| compound | space group | system | lab value | functional | remark | highest optical phonon frequency at Γ [1/cm] |
|---|---|---|---|---|---|---|
| CsCl-type cesium auride | - | +2.4% uniaxial strain along [001], other dimensions held | - | GGA-PBE | without LO-TO splitting | 44 |
| LiF | Fm-3m | - | highest zone-centre phonon = 305.2 cm⁻¹ | DFT-LDA | without LO-TO splitting | 345 |
| MoSeTe | - | ultrathin sheet, +2.4% biaxial strain in its plane | - | GGA-PBE | without LO-TO splitting | 309 |
| B3 aluminum phosphide | - | -3% biaxial strain in the (110) plane, other dimensions held | unstrained AlP (zincblende, F-43m): zone-centre TO phonon = 439.4 cm⁻¹ (single crystal) | GGA-PBE | without LO-TO splitting | 461 |
| GaSe | - | sheet, -1.2% biaxial strain in its plane | - | GGA-PBE | without LO-TO splitting | 305 |
| tetragonal Au3Na5O4 | I4/mmm | - | - | MACE-MPA-0 (machine-learned potential) | without LO-TO splitting | 542 |
| GaBP2 | R3m | -1% uniaxial strain along [0001] | - | MACE-MPA-0 (machine-learned potential) | without LO-TO splitting | 559 |
| Ga3In2P5 | R3m | - | - | GFN1-xTB (tight binding) | without LO-TO splitting | 372 |
| CdI2-type hafnium disulfide | - | - | highest zone-centre phonon = 336 cm⁻¹ (single crystal, Raman scattering) | DFT-LDA | without LO-TO splitting | 334 |
| trigonal Ge2Sc2Te5 | P-3m1 | -2.4% biaxial strain in the (0001) plane | - | rVV10 | without LO-TO splitting | 241 |
| BaAg2In | R-3m | - | - | PET-OMat-S (machine-learned potential) | without LO-TO splitting | 138 |
| GeSi5N8 | Pm | -3.6% biaxial strain in the (100) plane | - | r2SCAN meta-GGA | without LO-TO splitting | 1123 |
| orthorhombic In2BSb2As | Imm2 | - | - | PET-MAD-S 1.6 (machine-learned potential) | without LO-TO splitting | 538 |
| L12 PtNi3 | Pm-3m | - | - | PET-OMat-S (machine-learned potential) | without LO-TO splitting | 255 |
| orthorhombic Al4PAs3 | Amm2 | +3.6% shear strain between [001] and [010] | - | GGA-PBEsol | without LO-TO splitting | 406 |
| BaLaAlO4 | I4mm | - | - | SevenNet-l3i5 (machine-learned potential) | doubtful: it relaxed to a cell whose proportions differ from the given one's by over 8%; without LO-TO splitting | 585 |